Q: What does DFT-PBEsol give for germanium substituting for silicon (Ge_Si) (next to 2 Ir, 3 Ni and 1 Pt) in monoclinic IrPtNi2Si4 in Pm (12.5% Ge-doped)?
A: The DOS within ~0.4 eV of EF is 0.310 states/eV per atom.

Q: What does DFT-PBE give for iodine substituting for sulfur (I_S) in hexagonal SbTaS2Se2 in P-6m2 (25% I-doped)?
A: The DOS within ~0.4 eV of EF is 0.557 states/eV per atom.

Task: estimate the revTPSS result for Cs2TiBrI2Cl3 in Cm (remark: doubtful: it includes the strain energy of another functional's geometry).
Answer: formation energy -1.61 eV per atom

Experimentally, CsCoCl3 (P63/mmc) has a volume of 27.09 Å³/atom (diffraction).
Q: What does MACE-MPA-0 (machine-learned potential) give for hexagonal cesium trichlorocobaltate(II) (CsCoCl3) in P6_3/mmc?
A: The mean atomic volume is 28.4 Å³ per atom.

Task: estimate the DFT-PBE result for the (100) surface of LaSbTe in P4/nmm (8.7 Å film).
Answer: electron affinity χ 3.96 eV

Task: estimate the PET-OMAD-S (machine-learned potential) result for monoclinic LiAgTa2Te6 in C2/m.
Answer: Voigt–Reuss–Hill shear modulus 25.22 GPa and E_VRH 65.28 GPa

Q: What does DFT-PBEsol give for a neutral magnesium monovacancy (V_Mg) (6-fold site) in hexagonal Laves phase CaMg2 (36-atom simulation cell)?
A: The DOS within ~0.4 eV of EF is 0.682 states/eV per atom.

Task: estimate the DFT-PBEsol result for Nb6O3SiC2 in C2.
Answer: mean nearest-neighbour (NN) distance of carbon for a coordination number of 6 2.286 Å and mean nearest-neighbour (NN) distance of silicon for a coordination number of 6 2.402 Å

Q: What does PET-OMAD-S (machine-learned potential) give for a two-dimensional (2D) nanosheet of orthorhombic ordered W0.5Mo0.5Te2 in Pmn2_1 (1L) (remark: doubtful: it includes the strain energy of another functional's geometry)?
A: The formation energy is -0.14 eV per atom.

Q: What does DFT-r2SCAN give for a (001)-oriented bcc elemental iron surface in Im-3m (thickness t = 12.7 Å)?
A: The DOS within ~0.2 eV of EF is 0.631 states/eV per atom, the spin polarisation of the electronic states near the Fermi level is -55.35 % and the maximum site-projected spin moment is 3.194 μB.

Q: What does DFT-PBEsol give for Hf substituting for Sc in YScIn2N4 in R-3m (1 in 4)?
A: The calculated width of the largest electronic gap close to EF is 1.820 eV and the calculated HOMO-LUMO gap is 0.000 eV.

Task: estimate the DFT-PBEsol result for a slab cut parallel to the (001) plane of manganese monoselenide (MnSe) (t ≈ 10 Å, outermost Mn atoms replaced with Zn).
Answer: magnetic moment 1.07 Bohr magnetons per atom

When SnS2 (2H polytype, hexagonal layered, P-3m1) is measured, the electron affinity is 4.16 eV (single crystal, (001) face, 300 K, IPES and XPS secondary electron cut-off).
Q: What does DFT-PBE give for the (001) surface of SnS2 in Fd-3m (10.5 Å film)?
A: The electron affinity χ is 5.10 eV.

Experimentally, bulk LiCl (rock salt, Fm-3m) has a band gap of 9.4 eV (mostly low-temperature values).
Q: What does DFT-PBEsol give for a (110)-oriented B1 lithium chloride surface (thickness t = 7.2 Å)?
A: The calculated band gap Eg is 5.18 eV.

Q: What does DFT-r2SCAN give for a (11-20)-oriented trigonal B2AlAsSb2 surface in P3m1 (thickness t = 7.6 Å)?
A: The ionization energy is 5.05 eV.

Q: What does WC give for trigonal Zn6Se2STe3 in P31m?
A: The mean atomic volume is 24.5 Å³ per atom.